With HSEsol, we obtain for a two-dimensional structure of ordered Sb2S0.5Te2.5 [Cm] (2-layer-thick film) a calculated smallest direct gap of 0.563 eV.
Calculations on the SrAsH (110) surface [P21/m] (15.8-Å-thick slab) with DFT-HSE06 yield a calculated smallest direct gap of 1.429 eV.
With HISS+SOC, we obtain for a film, in (110) orientation, of BeGeN2 (slab thickness of about 7 Å, indexed in the ordered cell, Be atoms nearest the surface replaced with Ca) a calculated smallest direct gap of 2.525 eV.
With DFT-HSE06, we obtain for AlSb [P42/mnm] a calculated smallest direct gap of 1.577 eV. In experiments on AlSb (F-43m), the smallest direct gap is 2.21 eV (298 K).
With DFT (LDA), we obtain for the Ca2SnTe3 (11-20) surface [P-3m1] (6.7-Å-thick slab) a calculated smallest direct gap of 0.156 eV.
With r2SCAN+rVV10, we obtain for ordered Zr0.5Ti0.5O2 [I41md] a calculated smallest direct gap of 2.918 eV. In the lab, Zr0.5Ti0.5O2 (alloy, Pbcn) shows a band gap of 3.65 eV (diffuse reflectance at room temperature).
With HSE12, we obtain for the Ra2MgF6 (100) surface [I4/mmm] (4.1-Å-thick slab) a calculated smallest direct gap of 8.466 eV.
With mTASK, we obtain for a two-dimensional structure of ordered PtSe1.5Te0.5 [C2/m] (2-layer-thick film) a calculated smallest direct gap of 0.881 eV.
Calculations on the SrIn2I4 (100) surface [C2/m] (12.2-Å-thick slab) with DFT-HSE06 yield a calculated smallest direct gap of 3.285 eV.
With DFT-HSE06, we obtain for the PbF3 (001) surface [Fm-3m] (13.5-Å-thick slab) a calculated smallest direct gap of 3.956 eV.
With DFT-r2SCAN, we obtain for the ZnHfN2 (11-20) surface [P3m1] (8.1-Å-thick slab) a calculated smallest direct gap of 2.424 eV.
With DFT-HSE06, we obtain for the Ag2HgGeSSe3 (010) surface [Cm] (16.6-Å-thick slab) a calculated smallest direct gap of 1.389 eV.
With DFT-HSE06, we obtain for CdHgZn3Te5 [Cm] a calculated smallest direct gap of 1.409 eV.
Calculations on GaSb [R-3m] with HSE12s yield a calculated smallest direct gap of 0.799 eV. Experiment gives GaSb (sphalerite, F-43m) a band gap of 0.72 eV (at Γ).
Calculations on the (010) surface of Ba2GaSnAs [P21/m] (6.9 Å film) with DFT-HSE06 yield a calculated smallest direct gap of 0.222 eV.
Calculations on the (001) surface of KAl2NbO6 [C2/c] (5.7 Å film) with DFT-HSE06 yield a calculated smallest direct gap of 5.525 eV.